Calculated properties

Q: What does GGA-PBEsol give for Ba2SrTi3O9 [Cmm2, no. 35] ((010) biaxial strain, ε∥ = -3.6%, ε⊥ = 0)?
A: The nearest-neighbor distance averaged over all atoms is 2.082 Å, the shortest O nearest-neighbour distance is 1.926 Å and the first-shell O bond distance (max.) is 1.953 Å.

Q: What does GGA-PBE give for In2NP [R3m, no. 160]?
A: The atomic volume is 21.0 Å^3/atom.

Q: What does GGA-PBEsol give for CsLaZr2O6 [Amm2, no. 38] (under uniaxial strain of -1% in the [010] direction)?
A: The theoretical Eg^dir is 3.324 eV.

Task: estimate the DFT-LDA result for CsPb2I5 [I4/mcm, no. 140].
Answer: atomic volume 37.1 Å^3/atom

Task: estimate the PET-OMAD-S (machine-learned potential) result for Cd3TeS2 [Cmc21, no. 36].
Answer: atomic volume 27.5 Å^3/atom

Task: estimate the DFT-LDA result for TaVS5 [I4mm, no. 107] (at a pressure of 1 GPa).
Answer: D(E) averaged from about 0.2 eV below to about 0.2 eV above EF 0.540 states/eV per atom

Task: estimate the PET-OMat-S (machine-learned potential) result for ZrWMo2N4 [P-3m1, no. 164].
Answer: elastic modulus C44 250.9 GPa

Q: What does HSE06@PBE give for monoclinic HfO2 ((100) biaxial strain, ε∥ = +3%, ε⊥ = 0)?
A: The theoretical Eg^dir is 5.946 eV.
When unstrained HfO2 (monoclinic, P21/c) is measured, the smallest direct gap is 5.61 eV (powder, 300 K, diffuse reflectance).

Q: What does PBE+D3(BJ)+U give for Sr2CuO2Br2 [I4/mmm, no. 139] (+2.4% equibiaxial strain in (100))?
A: The D(E) averaged from about 0.2 eV below to about 0.2 eV above EF is 0.127 states/eV per atom.

Task: estimate the GGA-PBE result for NbMoN2 [P-3m1, no. 164] (+0.8% equibiaxial strain in (0001)).
Answer: strain along the (0001) plane normal -0.369 %

Q: What does r²SCAN give for TaSi3C4 [P3m1, no. 156] (under uniaxial strain of +1.5% in the [11-20] direction)?
A: The average lateral strain is -0.260 %.

Q: What does r²SCAN give for NiTiSb [F-43m, no. 216]?
A: The D(E) averaged from about 0.2 eV below to about 0.2 eV above EF is 0.942 states/eV per atom and the ⟨vF⟩ is 2.714 10⁵ m/s.

Task: estimate the GGA-PBEsol result for TaPbS2 [P63/mmc, no. 194] (-0.8% equibiaxial strain in (0001)) (remark: doubtful).
Answer: D(E) averaged from about 0.2 eV below to about 0.2 eV above EF 0.370 states/eV per atom

Task: estimate the GGA-PBEsol result for CsSn4As3 [P4/mmm].
Answer: atomic volume 32.2 Å^3/atom

Task: estimate the vdW-DF-cx result for NbZr3Si2Ge2 [Pm, no. 6].
Answer: theoretical band gap Eg 0.00 eV

Task: estimate the PET-OMat-S (machine-learned potential) result for ZrAg [Pm-3m, no. 221].
Answer: formation enthalpy 0.01 eV per atom